Compound & Symmetry & System & expt. & Functional & Remark & Result \\
\hline
Cu3CS4 & I-42m & - & - & PBEsol & - & ΔE$_{f}$ -0.04 eV atom⁻¹ \\
silicon pyrophosphate & P6$_{3}$/m & +1% (0001) biaxial strain & - & PBEsol & doubtful & direction-averaged hole mass m$_{h}$ (harmonic mean) 1.834 m0 \\
BaSr$_{3}$Pt$_{4}$Te$_{4}$ & C2/m & -1% strain applied along the [010] axis & - & r2SCAN & - & maximum first-shell bond length around barium 3.539 angstrom; mean strain normal to the load axis 0.383 % \\
delta-AuSn & P63/mmc & - & volume 22.35 Å³/atom (diffraction) & HISS+SOC & - & volume per atom 22.5 Å^3/atom \\